Q: What does PET-OMat-S (machine-learned potential) give for Ni2HfSnO6 in R3?
A: The volume is 11.5 Å³ per atom.

Task: estimate the PBE result for Tm3FeB5C2 in Cmcm.
Answer: formation energy -0.42 eV per atom

Q: What does r2SCAN+rVV10 give for Mg2ZrTiO6 in I4/m?
A: The formation energy is -3.03 eV per atom.

Q: What does PET-OMat-S (machine-learned potential) give for cubic strontium ferrate(IV)?
A: The shear modulus (Hill average) is 84.80 GPa, the Young's modulus (Hill average) is 208.3 GPa, the elastic constant C11 is 235.4 GPa, the elastic constant C12 is 73.92 GPa, the elastic constant C44 is 87.63 GPa and the Poisson's ratio (Hill average) is 0.228.

Task: estimate the PBE result for Mn2Rh3Ni3 in P-4m2.
Answer: formation energy -0.12 eV per atom

Task: estimate the PET-MAD-S 1.6 (machine-learned potential) result for ScNbO4 in P-4m2.
Answer: volume 10.5 Å³ per atom

When unstrained Zr3O (R-3c) is measured, the volume is 17.83 Å³/atom (diffraction).
Task: estimate the LDA result for Zr3O in R32 (-3% uniaxial strain along [11-20]).
Answer: volume 16.9 Å³ per atom

Task: estimate the rVV10 result for ferrous selenide (FeSe) in P4/nmm (with the lattice vectors of FeTe) (remark: without LO-TO splitting).
Answer: highest zone-center phonon 322 cm⁻¹

When Zn0.8Mg0.2O (alloy, Fm-3m) is measured, the smallest direct gap is 4.73 eV (film, abstract says band gap).
Task: estimate the PBEsol result for MgZn4O5 in I-4 (-1% (001) biaxial strain).
Answer: theoretical smallest direct gap 1.091 eV

Q: What does PBEsol give for Y2In2AlN5 in R-3m (+1% biaxial strain in the (0001) plane)?
A: The electron effective mass is 0.18 electron masses.

Q: What does LDA give for AuAg2PdIn in R3m (-2.4% (0001) biaxial strain)?
A: The density of states within about 0.2 eV of the Fermi level is 0.309 states/eV per atom.

Task: estimate the PBE result for a sheet of Hf2TiS3Se3.
Answer: lowest optical phonon at the zone centre (negative if imaginary) 51.94 cm⁻¹

Task: estimate the PBEsol result for SrPb2Zr3O9 in Amm2 (with the lattice vectors of CaPb2Zr3O9).
Answer: mean distance to the nearest neighbour 2.110 Å and mean distance from the Sr site to its 5 nearest neighbours 2.661 Å

Task: estimate the PET-OMat-S (machine-learned potential) result for Li2VCrO4 in C2/m (-3% [001] uniaxial strain).
Answer: volume 9.2 Å³ per atom

Q: What does r²SCAN give for yttrium(III) chloride (YCl3) in P6_3/m (uniaxial strain ∥ [0001]: -2.4%, transverse dimensions constant)?
A: The energy relative to the unstrained cell is 4.492 meV/atom and the uniaxial stress, positive in tension is -2.296 GPa.

Q: What does MACE-MPA-0 (machine-learned potential) give for KScTi2O6 in I-42m?
A: The formation energy is -2.99 eV per atom.

Q: What does PBEsol give for Rb4GaVF12 in P-3m1?
A: The shear modulus (Hill average) is 5.58 GPa, the Young's modulus (Hill average) is 14.75 GPa, the elastic constant C11 is 40.32 GPa, the elastic constant C12 is 13.52 GPa, the elastic constant C13 is 6.02 GPa and the elastic constant C33 is 13.47 GPa.

Q: What does LDA give for HfTaPd2Si4 in Pm (ε_biax = +2% in the (100) plane, all other strains zero)?
A: The density of states within about 0.2 eV of the Fermi level is 0.320 states/eV per atom.

Task: estimate the PBE result for Mg3Al2N4 in C2/c (+3% [001] uniaxial strain).
Answer: longest distance from Al to its first shell of neighbours 1.944 Å and mean transverse strain -0.734 %

Task: estimate the LDA result for Nb3TiO8 in P2/m (remark: doubtful: it includes the strain energy of another functional's geometry).
Answer: formation energy -3.20 eV per atom

Q: What does PBE give for Cu4InGa3O8 in P-3m1 (ε_biax = +3% in the (0001) plane, all other strains zero)?
A: The mean distance to the nearest neighbour is 1.940 Å, the shortest distance from Cu to its first shell of neighbours is 1.880 Å and the longest distance from Cu to its first shell of neighbours is 1.883 Å.

Q: What does r²SCAN give for HfZrNb2O8 in P-4m2 (-1.5% (001) biaxial strain) (remark: doubtful)?
A: The density of states within about 0.4 eV of the Fermi level is 0.522 states/eV per atom.

Task: estimate the CHGNet 0.3.0 (machine-learned potential) result for Sr3AsBi in Pm-3m.
Answer: longitudinal speed of sound in a polycrystal 2.950 km/s, transverse speed of sound in a polycrystal 1.481 km/s and elastic Debye temperature 145.1 K

Task: estimate the r²SCAN result for HgCd3S3Se in P3m1 (remark: without LO-TO splitting).
Answer: highest zone-center phonon 287 cm⁻¹